Computed values

[r2SCAN meta-GGA] Mn2Co (I4/mmm): V/N = 13 A^3/atom
[r²SCAN+rVV10] Hg2Zn2Se3S (C2, monoclinic): shear modulus μ = 21 GPa, E = 56 GPa
[r2SCAN meta-GGA] CaCd3S4 (Pm-3m, cubic): V/N = 21 A^3/atom
[r2SCAN meta-GGA] SmFe2Si2 (I4/mmm, tetragonal), treated as non-magnetic: V/N = 15 A^3/atom
[r2SCAN meta-GGA] Y2WIr3 (R-3m), (21-31) surface: workfunction = 3.5 eV
[DFT (PBEsol)] Ce2Mn2C3 (C2/m, monoclinic): bulk modulus = 159 GPa
[r²SCAN+rVV10] GeAs4Te7 (P-3m1, trigonal): formation energy from the elements = 0.0 eV/atom
[r2SCAN meta-GGA] AgCO3 (Cmcm): largest site-resolved magnetic moment = 0.13 μ_B, net magnetization = 0.00 T, magnetic energy difference ΔE = E_other − E_FM (lowest-energy other order) = -3 meV per magnetic atom
[HSE06 hybrid DFT] TlPa7O19 (P-6c2, hexagonal): calculated band-gap energy = 3.0 eV
[r2SCAN meta-GGA] La5Si3O13 (P6_3/m, hexagonal): elongation of the Wulff shape = 1.47, degree of flatness of the equilibrium particle shape = 1, fractional area of the dominant set of symmetry-equivalent faces on the Wulff polyhedron = 67 %, area-weighted mean surface energy from the Wulff construction = 0.61 J m-2, E_f of a 5 nm nanoparticle = -3.425 eV/atom, equilibrium morphology sphericity = 0.90
[r²SCAN+rVV10] NaGaSnP2 (R3m, rhombohedral): formation energy from the elements = -0.4 eV/atom
[r2SCAN meta-GGA] LiPd2ScSe2 (I-42d, tetragonal): bulk modulus = 82 GPa
[r2SCAN meta-GGA] Ba2Al2Si2O8Te (R-3, rhombohedral), (10-17)-oriented surface (remark: perhaps lowered by a distortion): γ_surf = 0.8 J m-2
[HSE06 hybrid DFT] YCu2ScTeSe3 (P3m1, trigonal): formation energy from the elements = -1.3 eV/atom
[r2SCAN meta-GGA] Ti5C4N (R-3m, rhombohedral), isolated Cu solute atom: ΔH_sol(Cu) = 2.42 eV, solution energy of Cu at the solubility limit = 2.42 eV, relaxation volume of the Cu solute = 10.1 Å3, ΔH_sol(saturation) − ΔH_sol(elemental reference) = 0.00 eV
[HSE06 hybrid DFT] Zn2AlPN4 (Pc, monoclinic): calculated smallest direct gap = 4.81 eV, ρ = 4.87 g/cm³, formation energy ΔE_cp relative to the most competing phases = -46 meV per atom
[r2SCAN meta-GGA] TlSn2F5 (P3, trigonal): calculated smallest direct gap = 3.52 eV
[r2SCAN meta-GGA] Ca4ScSn3 (I4/mcm, tetragonal), (100)-oriented surface: workfunction = 3.2 eV
[r2SCAN meta-GGA] Li2GaRhTi2O8 (P2_12_12_1, orthorhombic): V/N = 10 A^3/atom
[HSEsol] Ag15CuCd8Ge8Se32 (P-4, tetragonal): formation energy from the elements = -0.4 eV/atom
[B3LYP] Au17InAl18S36 (Amm2): formation energy from the elements = -0.9 eV/atom
[r2SCAN meta-GGA] Pt4Cu2ZnAl (P4/mmm, tetragonal), (112)-oriented surface (remark: on (112), O next to Al, H to Pt): dissociation barrier of adsorbed H2O (r2SCAN) = 0.42 eV, H2O dissociation TS energy (r2SCAN) = -0.26 eV
[DD-RSH-CAM with spin-orbit coupling] ZnV2O6 (Cmce): calculated band-gap energy = 5.1 eV; vs observed: ZnV2O6 (C2/m): band gap = 2.09 eV (powder, diffuse reflectance)
[r2SCAN meta-GGA] Nb5Pd4Au6 (P4_2/n, tetragonal), (001)-oriented surface: workfunction = 5.0 eV